First-principles data

Formula	Space group	System	experiment	Method	Result
NpOs2Si2	#139	-	-	DFT-PBEsol	net magnetization 0.64 μB/atom
AgO5PZr	#15	-	-	HSE06+BSE	lowest direct exciton binding energy 0.854 eV; lowest optically allowed excitonic transition energy 3.851 eV; n_BSE(589 nm) 1.923
2H-NbS2	-	initial structure trigonal prismatic 2H	density 4.41 g/cm³ (hexagonal), a = 3.33, c = 11.95 Å (X-ray diffraction)	r2SCAN+D3(BJ)	calculated density 4.436 g/cm3; mean nearest-neighbour (NN) spacing 2.472 Å; cell parameter a 3.334 Å; unit-cell parameter c 12.21 Å; minimum distance from Nb to any other atom 2.472 Å
Ba3Nb2NiO9	#164	ε = -2.25% along [11-20], all other strain components zero	unstrained Ba3Nb2NiO9 (P-3m1): ordered moment 1.81 μB (for Ni, 2 K, neutron powder diffraction)	DFT-PBEsol	largest local magnetic moment (spin contribution) 1.552 μB; strain energy 6.327 meV/atom; axial stress under uniaxial loading (tensile positive) -6.558 GPa
Al2MgO6Sn	#164	pressurized to 1.5 GPa	-	r2SCANh	computed band gap 1.56 eV
Pt5W	#38	-	-	PET-OMat-S (machine-learned potential)	atomic volume 15.6 Å^3/atom
IrPSi	#31	-	-	PET-OMat-S (machine-learned potential)	atomic volume 15.4 Å^3/atom
ordered AlP0.4As0.4Sb0.2	#160	in the Ga5P2As2Sb lattice	-	HSEsol	computed band gap 0.85 eV